Simulation summary

| compound | symmetry | system | functional | cell volume per atom [Å^3/atom] | measured |
|---|---|---|---|---|---|
| monoclinic BaSrTi2O6 | Cm | - | PBE | 13.0 | - |
| hexagonal K6ZnS4 | P6_3mc | - | PBE | 29.7 | - |
| MgHg3S4 | Pm | - | PBEsol | 24.7 | - |
| B1 AgCl | - | (001) biaxial strain, ε = -0.5% | GFN1-xTB (tight binding) | 21.6 | unstrained AgCl (Fm-3m): volume = 21.33 Å³/atom (diffraction) |
| tetragonal Fe2Ni | I4/mmm | - | MACE-MPA-0 (machine-learned potential) | 11.6 | - |
| trigonal PtSnWS6 | P3m1 | - | rev-vdW-DF2 | 19.9 | - |
| orthorhombic TiPdSi2 | Pmn2_1 | (001) biaxial strain, ε = -3% | PET-OMat-S (machine-learned potential) | 14.1 | - |
| monoclinic SnSi4C2Ge3 | Cm | -1% strain applied along the [001] axis | SevenNet-l3i5 (machine-learned potential) | 17.6 | - |
| tetragonal KFeTi2O6 | P4/mmm | - | PBE | 11.6 | - |
| AgNiSn2 | P-3m1 | - | vdW-DF | 22.1 | - |
| Ruddlesden-Popper Sr2SnO4 | I4/mmm | - | CHGNet 0.3.0 (machine-learned potential) | 15.4 | - |
| orthorhombic ScHO2 | Cmc2_1 | external pressure of 2 GPa | r2SCAN+rVV10 | 10.2 | - |